Calculated properties

| crystal | space group | system | method | remark | result | observed |
|---|---|---|---|---|---|---|
| rhombohedral NiCo2HfO6 | R3 | - | r²SCAN | - | largest spin moment on one atom 2.766 μB | - |
| monoclinic Ca3Ga4Si2 | C2/m | +2% uniaxial strain along [100] | PBEsol | - | volume 22 Å³ per atom | - |
| rhombohedral Be3CdMg3S7 | R3m | - | PBEsol | - | volume 19 Å³ per atom | - |
| K5PtCuO2 | P4/mmm | on the lattice of K5PtAuO2 | HSE06 | - | calculated band gap 0.8 eV | - |
| HTT La2NiO4 | - | +4.5% uniaxial strain along [001] | PBEsol | not the ground state; doubtful: two programs disagree under PBEsol | energy relative to the unstrained cell 10.49 meV/atom | - |
| monoclinic LuV2O6 | C2/m | - | r²SCAN | - | density of states within about 0.2 eV of the Fermi level 0.475 states/eV per atom; spin polarisation near the Fermi level 100 %; largest spin moment on one atom 0.543 μB | - |
| trigonal Pb5CdSe3Te3 | P3m1 | -3% biaxial strain in the (11-20) plane | HSE06 | doubtful | mean electron mass 0.19 electron masses | - |
| tetragonal TiNb2Al | P42/mmc | - | HSE06 | - | volume 17 Å³ per atom | - |
| tetragonal WPt4Cu3 | I4/mmm | - | PBEsol | - | volume 14 Å³ per atom | - |
| Hf2V3Rh | R-3m | -1% biaxial strain in the (0001) plane | PET-OMAD-S (machine-learned potential) | - | volume 16 Å³ per atom | - |
| tetragonal V2MoIr9 | P4/mmm | - | HSE06 | - | calculated band gap 0.0 eV | - |
| Pt3AgCu4 | P2/m | - | EAM (force field) | - | volume 13 Å³ per atom | - |
| rhombohedral Li4RhAg3 | R-3m | - | HSE06 | - | calculated band gap 0.0 eV | - |
| orthorhombic PbV2O6 | Pmma | on the lattice of PbNb2O6 | PBEsol | doubtful: the gap is so narrow that the bands may be crossed or inverted | calculated band gap 0.0 eV | unstrained PbV2O6 (Pnma): band gap = 2.6 eV |
| trigonal Ba2SrAl2SnO9 | P-3m1 | +0.75% biaxial strain in the (0001) plane | PET-OMat-S (machine-learned potential) | - | energy relative to the unstrained cell 1.270 meV/atom; mean in-plane stress, positive in tension 2.099 GPa | - |
| orthorhombic Ta3N5 | - | - | PBEsol | - | calculated band gap 1.1 eV | - |